Simulation summary

hexagonal Mn3Sn [P63/mmc] by r²SCAN -> density of states within about 0.4 eV of the Fermi level 0.743 states/eV per atom, spin polarisation near the Fermi level -48.40 %, largest spin moment on one atom 3.849 μB; vs experimental value: ordered moment = 3 μB (hexagonal, AB-stacked breathing kagome, for Mn, neutron diffraction)
PdNb2Te6 [C2/m], sheet, 2 layers by r2SCAN+D3(BJ) -> mean distance to the nearest neighbour 2.717 Å, height between the outermost atoms 11.00 Å, mean spacing of the layers 6.776 Å
ordered ScOCl0.5Br0.5 [Pmm2, orthorhombic] by rVV10 (remark: without LO-TO splitting) -> highest zone-center phonon frequency 567 cm-1
O3SiZn ilmenite, Ni substitutional on Zn, 1 in 8 by r2SCAN+rVV10 -> net spin moment of the cell 2 μB, largest spin moment on one atom 1.683 μB
(1 0 0) CoRh2Sb surface [I4/mmm, tetragonal], 3.9 Å film by PBEsol+SOC (remark: doubtful: it includes the strain energy of another functional's geometry) -> surface energy 1.86 J/m2
EuHBr [P4/nmm], S substituting for Br, 1 in 8 by HSE12 -> theoretical widest gap near the Fermi level 1.890 eV, theoretical gap between filled and empty levels 0.443 eV, net spin moment of the cell 55 μB, largest spin moment on one atom 6.843 μB
ordered K1.5Na0.5O [P-3m1, trigonal] by optB86b-vdW (remark: doubtful) -> hole mass (harmonic mean over directions) 4.870 m_e
C4HfMoNb2 [C2/m, monoclinic] by LDA -> density of states within about 0.2 eV of the Fermi level 0.431 states/eV per atom
Al3As2P [C2, monoclinic] by LC-ωPBE -> theoretical widest gap near the Fermi level 6.448 eV, theoretical gap between filled and empty levels 6.448 eV
Al5As2GaP4 [P3m1, trigonal] by PBEsol -> formation energy -0.50 eV/atom
Zr8OsRu [P-1] by PET-OMAD-S (machine-learned potential) -> volume 20.0 Å³/atom
InSb3SeTe5 [R3m], neutral Se-on-Te antisite (site 4 of 5), 40-atom cell by r2SCAN+D3(BJ) -> mean outward shift of the defect site's first shell of neighbours -0.048 Å, largest shift of a host atom 0.092 Å
Ba3Nb2O9Sc [P-3m1, trigonal], neutral Ba vacancy (site 2 of 2), 45-atom cell by MS-PBEl (remark: doubtful: the average over energy may be far from the value at the Fermi level itself, and can even change the other way) -> density of states within about 0.4 eV of the Fermi level 0.156 states/eV per atom
ordered Ga0.625Al0.375P0.25As0.75 [Pm, monoclinic], neutral As antisite on the P site (next to 1 Al and 3 Ga), 32-atom cell by r²SCAN -> mean outward shift of the defect site's first shell of neighbours 0.053 Å, largest shift of a host atom 0.067 Å
GeO3Sn [R-3, rhombohedral], 2D slab, 1 layer by rVV10 -> mean electron effective mass 0.56 m_e
Al6As3PSb2 [P3m1, trigonal], neutral Al vacancy (site 6 of 6), 48-atom cell by r²SCAN -> mean outward shift of the defect site's first shell of neighbours -0.196 Å, largest shift of a host atom 0.238 Å
Hf9Zr13Ta2N24 [P31m], middle pair by r2SCAN+SOC (remark: doubtful: it includes the strain energy of another functional's geometry) -> interaction energy of the pair (negative for attraction) -0.038 eV
AuCu2Sn3 [R-3] by PET-OMat-S (machine-learned potential) -> elastic constant C44 32.97 GPa, Poisson's ratio (Hill average) 0.326, longitudinal speed of sound in a polycrystal 3.649 km/s, transverse speed of sound in a polycrystal 1.854 km/s, elastic Debye temperature 224.4 K
(1 1 0) AlCuNiZr surface [F-43m, cubic], 4.3 Å film by PBEsol -> surface energy 1.90 J/m2
K2NbSnO6 [Fm-3m], Pb substituting for Sn, 1 in 4 by r²SCAN -> lattice constant a 8.129 Å, mean distance from the doped site to its 6 nearest neighbours 2.125 Å, change in volume per atom 1.687 %
(1 1 0) Pd2SrZr surface [P4/mmm, tetragonal], 4.8 Å film by HISS -> work function 2.86 eV
Cu3Ni3Ti2 [R32, rhombohedral] by PBEsol -> bulk modulus 182 GPa
Au2Cu3 [R-3m, rhombohedral] by OFR2 (remark: doubtful: it includes the strain energy of another functional's geometry) -> formation energy 0.06 eV/atom
Al8CoRhRu6 [Cmmm, orthorhombic] by r²SCAN -> theoretical band gap 0.00 eV
(1 0 0) ordered Mg0.4Cd0.2Zn0.4Se surface [I-4m2, tetragonal], 8.2 Å film by r²SCAN -> surface energy 0.44 J/m2
Cl2F2Tc [Cmmm, orthorhombic], neutral Cl vacancy, 30-atom cell, from the pure elements by r2SCAN+SOC (remark: doubtful: it includes the strain energy of another functional's geometry) -> formation energy 2.64 eV
GdBi [Fm-3m], (001) surface, 15.7 Å film by PBEsol -> surface energy 0.58 J/m2
ordered Y3In0.75Al0.25 [P4/mmm, tetragonal], Sn substitutional on In (site 2 of 2), 1 in 6 by r²SCAN -> density of states within about 0.4 eV of the Fermi level 1.188 states/eV per atom
(10-11) BaCa2P2 surface [P-3m1, trigonal], 10.8 Å film by r2SCAN+D3(BJ)-ATM+SOC (remark: doubtful: it includes the strain energy of another functional's geometry) -> surface energy 0.60 J/m2
O12Y4Zr3 [P-1, triclinic], H substitutional on O (site 1 of 6), 1 in 24 by HSE06 -> lattice constant a 6.310 Å, lattice constant b 6.351 Å, lattice constant c 6.545 Å, mean distance from the doped site to its 3 nearest neighbours 2.242 Å, change in volume per atom 0.038 %
TeZn, Hf substitutional on Zn, 25% Hf by r2SCAN+D3(BJ) -> theoretical widest gap near the Fermi level 1.346 eV, theoretical gap between filled and empty levels 0.000 eV; vs experimental value: undoped TeZn (zincblende, F-43m): band gap = 2.28 eV (300 K)
CrRh3 [Pm-3m, cubic], Cd substitutional on Cr, 1 in 8 by PBEsol -> substitution energy 0.58 eV